DFT results

At the GGA-PBEsol level, VTi3Si8 in Pmm2 shows a volume of 13.6 Å³ per atom.
According to PET-OMAD-S (machine-learned potential), CsPbSnI5 in Fmmm has a volume of 39.0 Å³ per atom.
At the TPSS level, Ag2PbGeTe4 in Ama2 (-1.6% biaxial strain in the (001) plane) shows a volume of 30.7 Å³ per atom.
According to GGA-PBEsol, HCdOF in P63mc has a volume of 11.6 Å³ per atom.
According to r²SCAN, Sr3ZrHf2O9 in P4/mmm has a volume of 14.0 Å³ per atom.
At the r²SCAN+D3(BJ) level, VMo3Te2S6 in Pm (+0.8% uniaxial deformation along [100]) shows a volume of 19.9 Å³ per atom.
According to PET-MAD-S 1.6+D3(BJ) (machine-learned potential), Bi2SSeTe in R3m has a volume of 29.4 Å³ per atom.
At the GGA-PBEsol level, Ga2AlP3 in I-4m2 shows a volume of 20.2 Å³ per atom.
According to SevenNet-l3i5 (machine-learned potential), MnNi2O4 in Fd-3m (remark: not the ground state) has a volume of 10.4 Å³ per atom.
At the PET-OMat-S (machine-learned potential) level, HfTi5O6 in P-6 shows a volume of 10.9 Å³ per atom.
At the PET-OMat-S (machine-learned potential) level, Y2ScAlN4 in R-3m (+1% (10-10) biaxial strain) shows a volume of 12.5 Å³ per atom.
According to rigid-ion Morse (force field), t-ZrO2 (-2.4% (001) biaxial strain) (remark: doubtful) has a volume of 10.6 Å³ per atom. Experimentally, unstrained ZrO2 (P42/nmc) has a volume of 11.16 Å³/atom (diffraction).